First-principles data

GaRe₃ (No. 139) | r2SCAN | N(E) within ~0.4 eV of E_F 0.936 states/eV per atom
In₂NSb (No. 115) | PBEsol | N(E) within ~0.4 eV of E_F 0.443 states/eV per atom
CN₂Nb₃ (No. 187) | PBEsol | enthalpy of formation -1.0 eV atom⁻¹
CrN₂Zr (No. 123) | PET-OMat-S (machine-learned potential) | single-crystal elastic constant C44 101.2 GPa | frequency of the highest optical mode at Γ in the computed cell 527.8 cm^-1 | Poisson's ratio (Voigt–Reuss–Hill average) 0.242 | longitudinal sound velocity v_l (polycrystalline) 7.526 km s⁻¹ | polycrystalline shear wave velocity 4.392 km s⁻¹ | Debye temperature Θ_D from the average sound velocity 654.0 K
CdMg₂S₂Se₂Zn (No. 12), 2/2 SL | MACE-MPA-0+D3(BJ) (machine-learned potential) | VRH shear modulus G 40.60 GPa | isotropic Young's modulus in the Voigt–Reuss–Hill (VRH) scheme 103.0 GPa | frequency of the highest optical mode at Γ in the computed cell 277.4 cm^-1 | Poisson's ratio (Voigt–Reuss–Hill average) 0.268 | longitudinal sound velocity v_l (polycrystalline) 5.109 km s⁻¹ | polycrystalline shear wave velocity 2.875 km s⁻¹
alpha-SSn (No. 62) | rev-vdW-DF2 | cell volume per atom 25 Å³ per atom [measured: volume = 24.31 Å³/atom (diffraction)]
Zr2CoP (P21/m) | PBEsol (remark: doubtful: it includes the strain energy of another functional's geometry) | enthalpy of formation -1.0 eV atom⁻¹
C₂FeMnO₆ (No. 148), 1/1 SL | r2SCAN (remark: not the ground state) | magnetic moment per atom 0.9 μB per atom
zinc blende GeSi (No. 216), 1/1 SL | PBE | calculated electronic band gap 0.6 eV [measured: Si0.5Ge0.5 (alloy, amorphous): optical gap = 1.45 eV (film, hydrogenated a-Si,Ge:H, about 50 at.% Ge, glow discharge, Tauc plot)]
GeSb2Se4, sheet | rev-vdW-DF2 (remark: doubtful: the gap is so narrow that the bands may be crossed or inverted) | calculated E_g^dir 0.407 eV
In₂MgN₆Si₂Zn (No. 1), 2/2 SL | PBEsol | electron effective mass m* 0.25 m0
CuAu-ordered InGaSb2 (P-4m2) | revPBE+D3(BJ) | calculated electronic band gap 0.0 eV [measured: Ga0.5In0.5Sb (alloy, F-43m): band gap = 0.43 eV]
GaSe, sheet, two layers, turned 180°, Se over a hollow | revPBE+D3(BJ) | electron affinity (EA) 3.9 eV
WTe2, sheet, two layers, parallel, Te over W | PBEsol (remark: doubtful) | electron affinity (EA) 3.7 eV
InTe, nanosheet, bilayer, 0° twist, Te atop Te | LDA | interlayer binding energy of the bilayer 0.067 J m⁻²
CdCl2, sheet, two layers, parallel, Cl over Cl | HSE06 | calculated electronic band gap 5.2 eV